Calculated properties

DFT (r2SCAN) gives In2 N1 P1 in Pmc21, no. 26 an incompressibility of 94 GPa.
SevenNet-l3i5 (machine-learned potential) gives B1 N2 Sc1 in Pmm2, no. 25 (remark: doubtful: it includes the strain energy of another functional's geometry) a heat of formation of -0.8 eV atom⁻¹.
DFT-PBEsol gives Ge3Si2C3 in P3m1 a heat of formation of 0.4 eV atom⁻¹.
SevenNet-0 (machine-learned potential) gives AuCu3-type MgPd3 a mean atomic volume of 16 Å3/atom.
DFT (r2SCAN) predicts that fcc copper has a mean atomic volume of 12 Å3/atom. Measurements on Cu (Fm-3m) find a volume of 11.81 Å³/atom (diffraction).
DFT-PBEsol predicts that the molybdenum niobium titanium oxide MoNbTi2O8 in C2/m, no. 12 (at 2 GPa) has a lattice parameter a of 9.417 Å, a lattice parameter b of 5.826 Å, a c lattice constant of 4.710 Å, a density of 5.305 g/cm³, a mean nearest-neighbour distance of 1.963 Å and a shortest Mo–X distance (X in the first shell) of 1.978 Å.
SevenNet-0 (machine-learned potential) predicts that SrCaRu2O6 in I-42m (-1% uniaxial strain along [100]) has a mean atomic volume of 12 Å3/atom.
HSE06@PBE predicts that Sr2HfSnO6 in I4/m has a calculated VBM–CBM gap of 6.0 eV.
DFT (r2SCAN) gives Hf2NbTi2C5 in Imm2 (-1% biaxial strain in the (001) plane) a lattice parameter a of 3.143 Å, a lattice parameter b of 4.451 Å, a c lattice constant of 15.93 Å, a density of 9.026 g/cm³, a mean nearest-neighbour distance of 2.202 Å and a shortest C–X distance (X in the first shell) of 2.167 Å.
DFT (r2SCAN) gives CdZnTe2 in P-4m2 a mean atomic volume of 32 Å3/atom.
PBE+U gives the barium thallium vanadium oxide BaTlVO4 in Pnma, no. 62 a maximum site-projected spin moment of 0.000 μ_B.
GW (G0W0@PBEsol) gives ordered GeSe0.5S0.5 in Pmc21, no. 26 (+2.4% biaxial strain in the (001) plane) a calculated minimum direct energy gap of 1.626 eV. Measurements on unstrained GeSe0.5S0.5 (alloy, Pnma) find a smallest direct gap of 1.38 eV (polarised absorption and photoreflectance).
PBE+D3(BJ) gives Al2 As1 B4 N5 in P3m1, no. 156 (at 6 GPa) a mean atomic volume of 10 Å3/atom.
DFT-PBE predicts that the lead iron niobium oxide Pb2FeNbO6 in P4/mmm, no. 123 (+2.4% biaxial strain in the (001) plane) (remark: not the ground state) has a magnetic moment of 0.4 μB per atom.
r2SCAN+D4 predicts that a two-dimensional crystal of Bi1 In1 Sb4 Se6 Te3 (+2.4% biaxial strain in its plane) has an average electron effective mass of 0.29 m_e.
DFT-PBEsol predicts that cubic zirconium(IV) oxide in Fm-3m, no. 225 has a mean atomic volume of 11 Å3/atom. As measured, it has a volume of 10.99 Å³/atom (diffraction).
rigid-ion Morse (force field) gives O6 Si1 Sn1 Zn2 in P21/c, no. 14 an incompressibility of 197 GPa.
DFT-PBE gives AuCu3-type LaPd3 a lattice parameter a of 4.230 Å, a density of 10.05 g/cm³ and a mean nearest-neighbour distance of 2.991 Å. When it is measured, a = 4.234 Å (diffraction).
DFT-PBEsol predicts that trinickel aluminide in Fm-3m, no. 225 (at 3 GPa) has a mean atomic volume of 11 Å3/atom.
HSE06@PBE gives IrHf2TaO8 in Cmm2 a calculated minimum direct energy gap of 2.621 eV.
PET-OMat-S (machine-learned potential) gives In3NPAs in P3m1 (+1.5% uniaxial strain along [0001], other dimensions held) a total energy per atom referenced to zero strain of 2.101 meV atom⁻¹ and an axial stress under uniaxial loading (tensile positive) of 1.841 GPa.
DFT-PBEsol predicts that the Ru-Ag compound RuAg in P63/mmc, no. 194 has a density of 11.65 g/cm³, a mean nearest-neighbour distance of 2.707 Å, a lattice parameter a of 2.707 Å, a c lattice constant of 9.385 Å and an average Ru-site bond length (12 nearest neighbors) of 2.763 Å.
DFT-PBEsol predicts that a two-dimensional crystal of As1 Bi1 Se2 Te1 has a calculated VBM–CBM gap of 0.7 eV.
PET-MAD-S 1.6 (machine-learned potential) gives Al1 In1 N4 Sc1 Y1 in Cm, no. 8 (+2.4% uniaxial strain along [001], other dimensions held) a total energy per atom referenced to zero strain of 5.512 meV atom⁻¹ and an axial stress under uniaxial loading (tensile positive) of 5.939 GPa.
WC predicts that the Ir-Co-Ag-Al compound IrCoAgAl in F-43m, no. 216 has a mean atomic volume of 14 Å3/atom.
HSEsol gives S4 Se2 Sn2 V1 in P3m1, no. 156 a magnetic moment of 0.1 μB per atom.
MACE-MPA-0 (machine-learned potential) predicts that L10 PtPd in P4/mmm, no. 123 (-1.5% biaxial strain in the (001) plane, other dimensions held) has a wavenumber of the lowest-lying optical phonon at the Brillouin zone centre (negative if imaginary) of 134.1 cm-1.
PBE+D3(BJ) gives Mo1 S1 Te1 in R3m, no. 160 a density of 7.059 g/cm³, a mean nearest-neighbour distance of 2.513 Å, a lattice parameter a of 3.320 Å, a c lattice constant of 18.90 Å and an average Mo-site bond length (6 nearest neighbors) of 2.562 Å.
GFN1-xTB (tight binding) predicts that In3P2As in Pmm2 (-1% biaxial strain in the (001) plane) has a total energy per atom referenced to zero strain of 1.148 meV atom⁻¹ and a direction-averaged in-plane stress σip (positive for tension) of -0.679 GPa.
DFT-PBE predicts that Al1 C2 Ge1 Ti4 in P-6m2, no. 187 has a mean density of states in a window of roughly ±0.2 eV centred on EF of 0.376 states/eV per atom.
HSE06@PBE gives rutile MgF2 in P42/mnm (at 5 GPa) a calculated VBM–CBM gap of 9.7 eV. In experiments on MgF2 (P42/mnm) at ambient pressure, the band gap is 12.4 eV (reflectance).
revPBE gives the silver bismuth oxide AgBiO2 in C2/c, no. 15 an average electron effective mass of 0.49 m_e.